La2CuGeAl6 [P4mm] was studied in LAK, where its density of states within about 0.2 eV of the Fermi level equals 0.441 states/eV per atom.

Within r²SCAN+rVV10, Co6Ru2FeLa3 [C2/m] is found to have a volume of 18.6 Å³/atom.

Within DD-r²SCANH+SOC, Bi2Te2O7 [C2/m] is found to have a theoretical smallest direct gap of 4.779 eV.

Bi2BeCs4 [R-3m] was studied in DFT (LDA), where its theoretical smallest direct gap equals 0.982 eV.

Within vdW-DF2, Sc2ZnSeTe3 [P1] is found to have an energy of formation of -0.99 eV/atom.

CaGaGeH [P3m1] was studied in DFT (PBEsol), where its theoretical smallest direct gap equals 0.835 eV.

TiSe [P63/mmc] was studied in HISS, where its volume equals 16.5 Å³/atom. In the lab, it shows a volume of 17.06 Å³/atom (diffraction).

Within r²SCAN+SOC, Al2NiZn2Zr3Mg [Amm2] is found to have a density of states within about 0.2 eV of the Fermi level of 0.327 states/eV per atom.

Within GW (G0W0 from PBE), Hf2N2Se [P-3m1] is found to have a theoretical smallest direct gap of 2.526 eV.

Within DFT (r2SCAN), Ti6SeO5 [P-62m] is found to have a highest zone-centre vibration of the computed cell of 485.8 cm⁻¹ and an energy of mixing from TiO and TiSe in the P-6m2 structure of 246.9 meV/atom.

Within rVV10, CuC4N2H4Cl2 [C2/m] (P = 1.5 GPa) (remark: without LO-TO splitting) is found to have a top optical phonon of 3152 cm-1.

Ta4Au [Fmmm] (-3% biaxial strain in the (010) plane) was studied in EAM (force field) (remark: doubtful: it relaxed to a cell whose proportions differ from the given one's by over 8%; without LO-TO splitting), where its top optical phonon equals 187 cm-1.

Within DFT (PBEsol), Mo5WN3 [P3m1] is found to have an energy of formation of -0.35 eV/atom.

Within AM05, Zn3Au4Sc [P4/mmm] (lattice fixed to that of TiAu4Zn3) is found to have a density of states within about 0.2 eV of the Fermi level of 0.327 states/eV per atom.

Bi2PbS4 [R-3m] was studied in r²SCAN+rVV10, where its lowest optical phonon at the zone centre (negative if imaginary) equals 31.12 cm⁻¹.

Within DFT (LDA), GaIrMgSr [R3m] (remark: doubtful) is found to have a mean Fermi velocity of 4.525 10⁵ m/s.